Computed values

Al4BGaP6 [P3m1, no. 156], on the lattice of GaAl4BAs6; MGGAC; calculated band gap: 1.4 eV
Cd2S2SeZn [P3m1, no. 156], at 3 GPa; DFT (PBEsol); calculated direct band gap: 0.640 eV
Al4CoNi2Zr [P4/mmm, no. 123]; PBEsol+DMFT; calculated band gap: 0.0 eV
Nb2PbS6 [P-31m, no. 162], on the lattice of PbRu2S6; DFT (PBEsol); electronic DOS in a window of about ±0.2 eV centered on the Fermi energy: 0.590 states/eV per atom
Be2CdMgSe4 [P3m1, no. 156]; hybrid DFT (HSE06); calculated band gap: 2.6 eV
C12H9NOS2 [P21/c], at 2 GPa; HSE06+D3(BJ); average electron effective mass: 3.55 mₑ
Ni4Pd3Pt [I4/mmm, no. 139]; rMS-RPBEl; volume per atom: 13 A^3/atom
TiPdCuIn [F-43m]; DFT (PBEsol); single-crystal elastic constant C44: 81.84 GPa; Voigt-Reuss-Hill Poisson ratio ν_VRH: 0.387
UCd [P4/mmm]; DFT-LDA; net magnetization: 0.6 Bohr magnetons per atom
PdPtSb4 [Fd-3m, no. 227]; DFT (r2SCAN); ΔH_f: -0.2 eV atom⁻¹
BrF2Na [R-3m, no. 166], -3.6% biaxial strain in the (0001) plane; DFT (r2SCAN) (remark: doubtful: two programs disagree under PBEsol); n at 193 nm: 2.729; absorption index k at 193 nm: 1.413
Sn4Si9C [Cm], -1.6% uniaxial strain along [001]; DFT (PBEsol); volume per atom: 21 A^3/atom
H4SrTi [R-3m, no. 166], at 6 GPa; hybrid DFT (HSE06) (remark: without LO-TO splitting); ω_max(Γ): 1647 cm^-1
CuPdZr2 [P4/mmm, no. 123]; WC; ΔH_f: -0.4 eV atom⁻¹
T′-La2CuO4 [I4/mmm], +0.8% biaxial strain in the (100) plane; DFT (r2SCAN); volume per atom: 14 A^3/atom [experimental value: unstrained La2CuO4 (Cmce): volume 13.63 Å³/atom (diffraction)]
BrI2Na3 [Imm2, no. 44]; TASK; calculated band gap: 6.9 eV
Br6PdTe2 [P-1, no. 2]; MS-B86bl; hole conductivity effective mass (directional harmonic mean): 1.646 mₑ
AsLa3S3 [P21/m, no. 11]; hybrid DFT (HSE06); shortest La–neighbor distance in the first coordination shell: 2.736 Å; longest La bond length in the first coordination shell: 3.168 Å
O2Pb8S3SeTe2 [Pmm2, no. 25]; WC; calculated band gap: 0.0 eV
BaPbSr [P4/nmm, no. 129]; HISS; calculated band gap: 0.5 eV
LuIn3C3 [P63/mmc]; hybrid DFT (HSE06); ΔH_f: 0.5 eV atom⁻¹
CuIn3Sb3 [Fmm2, no. 42]; vdW-DF-cx; electronic DOS in a window of about ±0.2 eV centered on the Fermi energy: 0.495 states/eV per atom
SnTe4W [Cm, no. 8]; r2SCAN-L; electronic DOS in a window of about ±0.2 eV centered on the Fermi energy: 0.572 states/eV per atom
Ga2In5N8Sb [P3m1, no. 156], on the lattice of In5Ga2AlN8; DFT-LDA; electronic DOS in a window of about ±0.4 eV centered on the Fermi energy: 0.133 states/eV per atom